DFT results

Q: What does r2SCAN give for cubic Mo2Ti in #227 (lattice parameters set to ZrMo2 values)?
A: The avg. NN distance r_NN is 2.842 Å and the average distance from the Ti site to its 16 nearest neighbors is 3.186 Å.

Task: estimate the LDA result for bcc strontium ((111)-plane biaxial strain: +1.5%).
Answer: volume per atom 49.0 Å3/atom
In the lab, unstrained Sr (Fm-3m) shows a volume of 56.32 Å³/atom (diffraction).

Task: estimate the HSE06 result for orthorhombic magnesium orthosilicate in #36.
Answer: a-axis lattice constant 2.759 Å, b lattice parameter 9.371 Å, lattice constant c 9.353 Å, crystal density 3.865 g/cm³ and avg. NN distance r_NN 1.843 Å
Experimentally, Mg2SiO4 (phase not stated) has a density of 3.21 g/cm³ (orthorhombic).

Task: estimate the r2SCAN result for orthorhombic ordered Hf0.5Ti0.5Si2 in #22 (+2.4% equibiaxial strain in (001), other strain components zero).
Answer: avg. NN distance r_NN 2.600 Å, shortest Si–neighbor distance in the first coordination shell 2.578 Å and distance from silicon to the furthest atom in its first coordination sphere 3.338 Å

Q: What does OFR2 give for ThCu2Sb2 in P-3m1 (+1.5% biaxial strain in the (0001) plane)?
A: The DOS within ~0.2 eV of E_F is 0.103 states/eV per atom, the ΔE vs. the undeformed cell is 6.749 meV atom⁻¹ and the average in-plane stress (tensile positive) is 2.708 GPa.

Task: estimate the r2SCAN result for tetragonal Ni2MnSb in #123 (lattice parameters set to MnNi2As values).
Answer: avg. NN distance r_NN 2.575 Å and average distance from the Sb site to its 12 nearest neighbors 2.584 Å

Q: What does PBEsol give for delafossite CuScO2 in #166 ((0001)-plane biaxial strain: +3%)?
A: The volume per atom is 13.1 Å3/atom.
Experimentally, unstrained CuScO2 (R-3m) has a volume of 12.75 Å³/atom (diffraction).

Q: What does PBEsol give for orthorhombic calcium peroxide in #33 (remark: doubtful)?
A: The hole effective mass (harmonic mean over directions) is 3.523 m_0.